How well do first-principles methods describe PaPt3 (P63/mmc)?

Lattice constant a. Calculations give 5.715 Å with DFT (r2SCAN). Experiment gives 5.704 Å (powder, Debye-Scherrer X-ray diffraction).

Lattice constant c. Calculations give 5.083 Å with DFT (r2SCAN). In the lab it is 4.957 Å (powder, Debye-Scherrer X-ray diffraction).